monoclinic HfNb2MoC4 (C2/m), -1.5% uniaxial strain along [001]; r2SCAN; volume per atom: 11.2 Å3/atom
6H hexagonal perovskite Ba3SrTa2O9, +1.6% biaxial strain in the (0001) plane; PBEsol (remark: doubtful); hole effective mass (harmonic mean over directions): 3.796 mₑ
tetragonal ScPb2TaO6 (P4/mmm), on the lattice of ScPb2VO6; r2SCAN; nearest-neighbor distance averaged over all atoms: 2.106 Å; ⟨dNN⟩ (Ta site, 6-fold coordination): 1.973 Å
tetragonal RbCo2Se2 (I4/mmm), on the lattice of CsCo2Se2; LDA; electronic density of states near the Fermi level (within about 0.2 eV): 0.903 states/eV per atom; spin polarization around the Fermi energy: 31.91 %; highest spin magnetic moment among all atomic sites: 0.682 μ_B; E_MCA (positive: easy axis, negative: easy plane): -0.200 meV/atom; magneto-crystalline anisotropy energy (MAE) per volume (positive values favour an easy axis): -1.598 MJ/m³; orbital part of the moment on the most strongly magnetic element: 0.017 μ_B [expt.: unstrained RbCo2Se2 (I4/mmm): ordered moment = 0.59 μB (single crystal, for Co, SQUID-VSM magnetisation)]
tetragonal Zr2PtSiGe (I4/m); N12; volume per atom: 16.9 Å3/atom
rhombohedral Se (selenium) (R-3m), at 4 GPa; PET-OMat-S+D3(BJ) (machine-learned potential); volume per atom: 21.6 Å3/atom [expt.: Se (P21/c) at ambient pressure: volume = 30.13 Å³/atom (diffraction)]
tetragonal CdMg3Se4 (I-42m); MACE-MPA-0 (machine-learned potential); formation enthalpy: -1.10 eV atom⁻¹
tetragonal Re5FeCo4 (P4/mmm); PBEsol (remark: doubtful); volume per atom: 12.4 Å3/atom